First-principles data

trigonal Sn₆STe₅ (P-3m1, no. 164) (P = 2 GPa) was studied in HSE06, where its calculated band gap equals 0.0 eV.
Within r2SCAN, rhombohedral CoPt₂Al₄ (R-3m, no. 166) is found to have a formation energy of -0.9 eV per atom.
tetragonal CaCdF₄ (P4/mmm, no. 123) was studied in vdW-DF-cx, where its calculated band gap equals 4.3 eV.
Within r2SCAN, Sc2SnSb (R-3m) (on the lattice of Sc2SnAs) is found to have a density of states within about 0.2 eV of the Fermi level of 0.328 states/eV per atom and a mean Fermi velocity of 6.558 10⁵ m/s.
Within BLYP+U, NiWO4 (P2/c) (+3% biaxial strain in the (100) plane) (remark: not the ground state) is found to have a largest spin moment on one atom of 1.782 μB. In experiments on NiWO4 (P2/c), the ordered moment is 2.25 μB (for Ni, by neutron diffraction, on a single crystal).
Ta2TiNb3 (R-3m) (on the lattice of Ta2Nb3V) was studied in LDA, where its density of states within about 0.2 eV of the Fermi level equals 1.227 states/eV per atom.
Within MS-PBEl, scheelite-type CaMoO4 (I41/a) is found to have a volume of 14 Å³ per atom. When it is measured, the volume is 12.98 Å³/atom (diffraction).
Within HSE06, BaMgOPo (P63mc) (+1% biaxial strain in the (0001) plane) is found to have a strain normal to the (0001) plane of -0.681 %.
Within MACE-MPA-0 (machine-learned potential), rhombohedral BaIr₂Ni (R3m, no. 160) is found to have a lowest optical phonon at the zone centre (negative if imaginary) of 36.93 cm⁻¹.
orthorhombic LaAgOS (Cmme, no. 67) (lattice fixed to that of LaAuOS) was studied in r2SCAN (remark: without LO-TO splitting), where its highest zone-center phonon equals 459 cm⁻¹.
monoclinic PbCd₃S₄ (Cm, no. 8) (+3% (100) biaxial strain, out-of-plane dimension fixed) was studied in PBEsol (remark: without LO-TO splitting), where its highest zone-center phonon equals 290 cm⁻¹.
Within r2SCAN, monoclinic RuGe₂ (C2/m, no. 12) is found to have a shortest distance from Ge to its first shell of neighbours of 2.412 Å and a longest distance from Ge to its first shell of neighbours of 3.336 Å.
hexagonal Zr₃Cu₄Si₂ (P-62m, no. 189) was studied in HISS, where its calculated band gap equals 0.0 eV.
Within r2SCAN+rVV10, trigonal LiScSeTe (P3m1, no. 156) is found to have a hole mass (harmonic mean over directions) of 0.326 m_e.
Within evGW0@r2SCAN, RbLiCd3O4 (Cm) is found to have a calculated smallest direct gap of 1.992 eV.
Within PBEsol, hexagonal Mg₂PdAl (P6₃/mmc, no. 194) is found to have a volume of 18 Å³ per atom.